Calculated properties

| Compound | Space group | Case | Functional | Remark | Result | experimental value |
|---|---|---|---|---|---|---|
| cubic Ag₃Ga | Pm3̄m, cubic | under biaxial strain of +1.6% in the (111) plane | r²SCAN | - | mean atomic volume 17.2 Å3/atom | - |
| tetragonal PbSbTi₂Zr₂ | I4mm, tetragonal | - | PET-OMAD-S (machine-learned potential) | - | C44 38.22 GPa; isotropic Poisson ratio (VRH) 0.346; longitudinal wave speed cL in a polycrystal 4.406 km/s; polycrystalline transverse sound velocity 2.140 km/s; θD from the mean sound velocity 261.6 K | - |
| tetragonal HgP₂ | I4₁22, tetragonal | - | HSE06 | - | electronic DOS in a window of about ±0.2 eV centered on the Fermi energy 0.026 states/eV per atom | - |
| hexagonal BaCuSi | P6̄m2, hexagonal | - | r2SCAN+D3(BJ) | - | enthalpy of formation -0.30 eV per atom | - |
| orthorhombic ordered YMn₂Sn₁.₅Si₀.₅ | Amm2, orthorhombic | - | PBEsol+DMFT | not the ground state | largest lasting magnetic moment of any d shell in the paramagnetic regime 3.380 μ_B; largest instantaneous d-shell magnetic moment 3.559 μ_B | - |
| monoclinic Br₄GeK₂ | C2/m, monoclinic | under biaxial strain of -1% in the (001) plane | r²SCAN | - | longest center-to-vertex distance in the Ge coordination polyhedron 2.834 Å; (001) out-of-plane strain 0.732 % | - |
| monoclinic Mn₆SSe₂Te₃ | Pm, monoclinic | in the Mg₆SSe₂Te₃ lattice | HSE06 | - | computed band gap 1.48 eV | - |
| rhombohedral CHfNb | R3m, rhombohedral | - | SCAN | - | mean atomic volume 15.1 Å3/atom | - |
| monoclinic BiInO₆Sb₂ | Pc, monoclinic | - | PBEsol | - | polycrystalline shear modulus in the Voigt-Reuss-Hill approximation 16.81 GPa; Young's modulus (Voigt–Reuss–Hill average) 41.63 GPa; maximum zone-centre vibrational frequency of the computational cell 679.6 cm-1; isotropic Poisson ratio (VRH) 0.238; longitudinal wave speed cL in a polycrystal 2.828 km/s; polycrystalline transverse sound velocity 1.657 km/s | - |
| triclinic AtS | P1̄, triclinic | - | rVV10 | - | computed minimum direct band gap 1.228 eV | - |
| rhombohedral RuSi | R3̄m, rhombohedral | - | PET-OMAD-S (machine-learned potential) | - | polycrystalline shear modulus in the Voigt-Reuss-Hill approximation 113.5 GPa; Young's modulus (Voigt–Reuss–Hill average) 295.8 GPa; C11 455.3 GPa; C12 146.8 GPa; C44 92.32 GPa; isotropic Poisson ratio (VRH) 0.302 | - |
| PdNiSb | F-43m | - | HSE06 | - | electronic DOS in a window of about ±0.2 eV centered on the Fermi energy 0.456 states/eV per atom; Fermi velocity averaged over the Fermi surface 9.502 10⁵ m/s | - |
| monoclinic ordered Sc₀.₂₅Ga₀.₂₅Al₀.₅N | Pm, monoclinic | at 8 GPa | DSH | - | computed minimum direct band gap 5.064 eV | - |
| zinc-blende GaAs | F-43m | +2.4% uniaxial strain along [111] | PET-OMat-S+D3(BJ) (machine-learned potential) | - | mean atomic volume 23.3 Å3/atom | unstrained GaAs (F-43m): volume 22.59 Å³/atom (diffraction) |
| orthorhombic B₄Nb₃ | Immm, orthorhombic | - | HSE06 | - | lowest optical phonon frequency at Γ (imaginary shown as negative) 203.0 cm-1 | - |
| cubic CoMn₃ | Pm3̄m, cubic | - | r²SCAN | doubtful: a missing or small moment may come from starting with too little spin, or none | mean atomic volume 10.3 Å3/atom | - |
| monoclinic BGaInP₃ | Cm, monoclinic | - | PBEsol | without LO-TO splitting | highest optical phonon frequency at Γ 688 cm-1 | - |
| tetragonal Hf₅Pt₃ | P4̄m2, tetragonal | under uniaxial strain of +2% in the [001] direction | PET-MAD-S 1.6 (machine-learned potential) | - | lowest optical phonon frequency at Γ (imaginary shown as negative) 55.12 cm-1 | - |
| Fr2K3I2Br3 | C2/m | - | r²SCAN | - | electron band mass 0.37 m_e | - |
| tetragonal AuCIrY₂ | P4/mmm, tetragonal | - | HSE06 | - | bulk modulus B0 130 GPa | - |
| scheelite-type AsO₄Y | - | - | PBEsol | - | lowest optical phonon frequency at Γ (imaginary shown as negative) 149.1 cm-1; mean high-frequency relative permittivity 4.080; static refractive index n(0) averaged over directions 2.020; birefringence Δn (ne − no) -0.043 | - |
| Cs2LiAuF6 | I4/mmm | +4.5% shear strain between [110] and [001] | r2SCAN+D3(BJ) | without LO-TO splitting | highest optical phonon frequency at Γ 590 cm-1 | - |
| rhombohedral ordered Sn₀.₄Si₀.₂Ge₀.₄ | R3m, rhombohedral | at 6 GPa | r²SCAN | - | volume change -8.278 % | - |
| tetragonal ordered In₀.₅Ga₀.₅S | I4/mcm, tetragonal | - | r²SCAN | without LO-TO splitting | highest optical phonon frequency at Γ 397 cm-1 | - |